Calculated properties

zincblende Si₀.₅Ge₀.₅ (F4̄3m)
functional: HSE06@PBE
calculated minimum vertical band gap: 2.491 eV

Heusler AlNbRu₂(1 1 0) slab, d_slab = 4.4 Å
functional: PBE
mean nearest-neighbour distance: 2.532 angstrom
film thickness t from the outermost nuclear positions: 2.294 angstrom
minimum distance between any two atoms: 2.494 angstrom

AuPd (R3̄m)
functional: PBE
formation energy: -0.1 eV/atom

CsCl-type AgSc
functional: PBEsol
formation energy: -0.3 eV/atom
experiment: formation enthalpy = -52.5 kJ/mol